Simulation summary

Compound & Symmetry & System & Method & Remark & Result & experiment \\
\hline
PdPt5 & P-6m2 & - & revPBE & doubtful: it includes the strain energy of another functional's geometry & ΔE$_{f}$ 0.04 eV per atom & - \\
YGaAl$_{2}$N$_{4}$ & C2/m & in the YScAl$_{2}$N$_{4}$ lattice & GGA-PBEsol & - & m$_{e}$* 0.36 m_0 & - \\
MoPt$_{2}$Si$_{3}$ & Pmc2$_{1}$ & uniaxially strained by +1% along [100] & r²SCAN & - & electronic DOS in a window of about ±0.4 eV centered on the Fermi energy 0.199 states/eV per atom; energy difference ΔE with respect to the unstrained lattice 1.156 meV/atom; axial stress under uniaxial loading (tensile positive) 2.438 GPa & - \\
As$_{4}$P$_{3}$Br$_{3}$ & - & two-dimensional structure & revTPSS & doubtful & electron affinity (EA) 4.51 eV & - \\
Pt$_{2}$NCl & P$\bar{4}$m2 & - & LAK & - & computed electronic band gap 0.00 eV & - \\
CrCl$_{2}$ & Pnn2 & (001) in-plane biaxial strain of -0.8% & GGA-PBEsol & - & atomic volume 21.2 Å³/atom & unstrained CrCl2 (Pnnm): volume 22.88 Å³/atom (diffraction) \\
LuF$_{3}$ & P$\bar{3}$m1 & - & r²SCAN & - & atomic volume 13.9 Å³/atom & - \\
Mg$_{4}$SnSiO$_{8}$ & P2/m & external pressure of 6 GPa & HSE06@PBE & - & computed electronic band gap 5.39 eV & - \\
LaTiO$_{3}$ & P3m1 & in the LaLuO$_{3}$ lattice & rSCAN & - & electronic DOS in a window of about ±0.2 eV centered on the Fermi energy 0.611 states/eV per atom; spin polarisation near the Fermi level 99.92 %; largest local magnetic moment (spin contribution) 0.925 μB & unstrained LaTiO3 (orthorhombic, Pnma): ordered moment 0.45 μB (for Ti, 10 K) \\
KLaSiS$_{4}$ & P2$_{1}$/m & - & TPSS & - & computed electronic band gap 2.81 eV & - \\
CSi7 & Pm & - & GGA-PBEsol & doubtful: it includes the strain energy of another functional's geometry & ΔE$_{f}$ 0.14 eV per atom & - \\
MgGeN$_{2}$ & R3m & (0001) in-plane biaxial strain of +2% & GGA-PBE & - & lattice constant a 3.299 Å; lattice parameter c 16.21 Å; density 4.074 g/cm3; mean nearest-neighbour (NN) spacing 1.910 Å; minimum first-shell coordination distance d$_{min}$ of Mg 2.033 Å; longest Mg bond length in the first coordination shell 2.164 Å & unstrained MgGeN2 (Pna21): density 4.41 g/cm³ (X-ray density, X-ray powder diffraction) \\
InGaP$_{2}$ & P$\bar{4}$m2 & in the InGaAs$_{2}$ lattice & MACE-MPA-0 (machine-learned potential) & - & frequency of the lowest Γ-point optical mode (negative values denote imaginary frequencies) 88.28 cm^-1 & - \\
PVSe$_{4}$ & P$\bar{6}$m2 & - & PBE+D3(BJ) & - & ΔE$_{f}$ -0.22 eV per atom & - \\
TiReSi & P$\bar{6}$2m & - & optB88-vdW & - & electronic DOS in a window of about ±0.2 eV centered on the Fermi energy 0.246 states/eV per atom & - \\
HfVO$_{4}$ & P2$_{1}$/c & - & GGA-PBE & doubtful: it includes the strain energy of another functional's geometry & ΔE$_{f}$ -2.91 eV per atom & - \\
NbCl$_{2}$Br$_{2}$ & Cm & - & PBE+D3(BJ) & - & B$_{0}$ 17 GPa & - \\
Ga3Zn & Pm-3m & - & AM05 & - & atomic volume 16.5 Å³/atom & - \\
HgZnSe$_{2}$ & P3m1 & - & Stillinger-Weber (force field) & without LO-TO splitting & highest-frequency Γ mode without LO–TO splitting 317 cm^-1 & - \\
Co$_{2}$AlNi & Pmmm & - & EAM (force field) & - & B$_{0}$ 108 GPa & - \\
La$_{3}$Y$_{3}$TaNbSe$_{14}$ & P1 & - & HSE06@PBE & - & computed lowest direct band-gap energy E$_{dir}$ 1.649 eV & - \\
δ-WN & P$\bar{6}$m2 & - & DFT-LDA & - & atomic volume 9.9 Å³/atom & volume 10.23 Å³/atom (diffraction) \\
monoclinic GaAlO$_{3}$ & C2/m & (001) in-plane biaxial strain of +0.75% & GGA-PBEsol & - & atomic volume 10.2 Å³/atom & - \\
WMoS2Se2 & P-6m2 & -1.5% biaxial strain in the (0001) plane & GFN1-xTB (tight binding) & doubtful: it relaxed to a cell whose proportions differ from the given one's by over 8% & atomic volume 17.7 Å³/atom & - \\
Ca$_{2}$Co$_{3}$Sb$_{4}$ & I4/mmm & - & GGA-PBE & - & total magnetic moment per atom 0.17 μB per atom & - \\
h-TiAl$_{2}$ & - & - & r²SCAN & - & atomic volume 15.7 Å³/atom & volume 16.09 Å³/atom (diffraction) \\
CdZnMn$_{4}$O$_{8}$ & F222 & (001) in-plane biaxial strain of +1.5% & LDA+U & - & total magnetic moment per atom 0.00 μB per atom & - \\
Ga$_{4}$PSb$_{3}$ & Pmm2 & - & PET-OMAD-S (machine-learned potential) & - & θ$_{D}$ from elastic constants 262.0 K & - \\
HfZr$_{3}$S$_{8}$ & I$\bar{4}$2m & external pressure of 0.5 GPa & GGA-PBEsol & - & m$_{e}$* 0.21 m_0 & - \\
Pd2Ni3 & I4/mmm & - & r²SCAN & - & computed electronic band gap 0.00 eV & - \\
Pb$_{4}$Zr$_{2}$Sb$_{2}$O$_{13}$ & Imm2 & external pressure of 6 GPa & HSE06@PBE & - & computed lowest direct band-gap energy E$_{dir}$ 3.429 eV & - \\
CuAlF$_{4}$ & Cmmm & - & GGA-PBE & - & m$_{e}$* 0.65 m_0 & - \\